First-principles data

[DFT (PBEsol)] Ni3La2P4 (No. 115): elastic constant C33 = 203.2 GPa, elastic constant C44 = 93.70 GPa, Poisson's ratio (Hill average) = 0.251, longitudinal speed of sound in a polycrystal = 6.053 km/s, transverse speed of sound in a polycrystal = 3.491 km/s, elastic Debye temperature = 456.4 K
[WC] MoSrSe4 (No. 88) (remark: doubtful: it includes the strain energy of another functional's geometry): formation energy = -0.7 eV/atom
[rVV10] α-GaAgO2 (No. 166), -3% equibiaxial strain in (0001), other strain components zero: calculated band gap = 0.7 eV; vs lab value: unstrained GaAgO2 (R-3m): optical gap = 2.4 eV (powder, optical onset)
[DFT (r2SCAN)] Mg2Ba4Sb3As (No. 8) (remark: doubtful): static dielectric constant = 15
[DFT-LDA] PdRb2Se2 (No. 71): formation energy = -1.0 eV/atom
[HISS] Sn4Se3Te (No. 166), -0.75% isotropic strain within the (0001) plane: volume = 28 Å³/atom
[r2SCAN+D3(BJ)] InScGe2O7 (C2), on the lattice of YScGe2O7: calculated band gap = 3.4 eV
[hybrid DFT (HSE06)] half-Heusler ScPdBi (F-43m): calculated smallest direct gap = 0.576 eV
[TPSS] MgO2 (Pa-3) (remark: doubtful: it includes the strain energy of another functional's geometry): formation energy = -1.8 eV/atom; vs lab value: formation enthalpy = -148.9 kcal/mol (298 K)
[DFT (r2SCAN)] V8NiPd3 (C2/m): mean distance from Pd to its 12 nearest neighbours = 2.697 Å, mean distance from Ni to its 12 nearest neighbours = 2.681 Å
[MACE-MPA-0 (machine-learned potential)] Sn2Ru2LaSr (No. 99): formation energy = -0.4 eV/atom
[DFT (r2SCAN)] CaAu2SiSTe3 (Cm): mean electron effective mass = 0.14 m_e
[r2SCAN+D3(BJ)] Sb2S2Se (R-3m), -1.5% biaxial strain in the (0001) plane (remark: without LO-TO splitting): highest zone-center phonon frequency = 293 cm-1
[r2SCAN+SOC] ZnLuCa (No. 107): volume = 27 Å³/atom
[SCAN] HfZn3 (Pm-3m): formation energy = -0.2 eV/atom
[PET-OMAD-S (machine-learned potential)] GeSi3C6 (No. 8): formation energy = 0.5 eV/atom
[TASK] Y2SSe2 (Immm): hole mass (harmonic mean over directions) = 0.507 m_e
[DFT (PBEsol)] PtRhTa (No. 44): Poisson's ratio (Hill average) = 0.331, longitudinal speed of sound in a polycrystal = 4.870 km/s, transverse speed of sound in a polycrystal = 2.449 km/s, elastic Debye temperature = 330.2 K
[hybrid DFT (HSE06)] GaPS2Se2 (No. 5) (remark: doubtful: it includes the strain energy of another functional's geometry): formation energy = -0.4 eV/atom
[revTPSS] V3Ge2Sn (Imm2) (remark: doubtful): net magnetic moment = 0.6 μB/atom
[PBE0] ScSbO3 (No. 160): calculated band gap = 5.4 eV
[DFT (PBEsol)] AlCu2 (No. 12), lattice fixed to that of Ag2Al: calculated band gap = 0.0 eV
[DFT (r2SCAN)] ScTaO4 (C2/c): calculated band gap = 4.3 eV
[PET-OMat-S (machine-learned potential)] Zr3Al3Si2C4 (P-3m1) (remark: without LO-TO splitting): highest zone-center phonon frequency = 625 cm-1
[r2SCAN+D3(BJ)] HfZr2S3Se3 (P3m1): calculated band gap = 0.9 eV
[DFT (r2SCAN)] GaCdZr4 (No. 97), under uniaxial strain of -1% in the [110] direction: mean transverse strain = 0.382 %
[PET-OMAD-S (machine-learned potential)] Zn2KRbAs2 (No. 164): bulk modulus = 35 GPa
[DFT (PBEsol)] CuPd2 (No. 194): resistivity times mean free path, ρλ (along c) = 8.771 10⁻¹⁶ Ω m²
[TM] La4Cu3Ge (Pmm2) (remark: doubtful: it includes the strain energy of another functional's geometry): formation energy = -0.3 eV/atom
[v2-sregTM] Sc3N2 (No. 164), +0.5% isotropic strain within the (0001) plane: calculated band gap = 0.0 eV
[OFR2] V2SbS (No. 160): formation energy = -0.3 eV/atom
[DFT (r2SCAN)] MgRuPd2 (P4/mmm): density = 9.473 g/cm³, mean distance to the nearest neighbour = 2.753 Å, lattice constant a = 3.910 Å, lattice constant c = 3.878 Å, mean distance from the Ru site to its 12 nearest neighbours = 2.757 Å